* MnHfN2 in P3m1, on the lattice of ZnHfN2: r2SCAN+rVV10 density of states within about 0.2 eV of the Fermi level 0.162 states/eV per atom, mean Fermi velocity 1.981 10⁵ m/s, spin polarisation near the Fermi level 42.71 %, largest spin moment on one atom 3.899 μB
* BaAgBi in P6_3/mmc: PBEsol volume 31.9 Å³/atom; vs observed: volume 32.17 Å³/atom (293 K, diffraction)
* MnFeAl2 in P4/mmm: r²SCAN (remark: doubtful: it relaxed to a cell whose proportions differ from the given one's by over 8%) lowest optical phonon at the zone centre (negative if imaginary) 179.9 cm⁻¹
* BaHgAsH in P4/nmm, -0.5% biaxial strain in the (001) plane: HSE03 (remark: doubtful: it relaxed to a cell whose proportions differ from the given one's by over 8%) volume 23.1 Å³/atom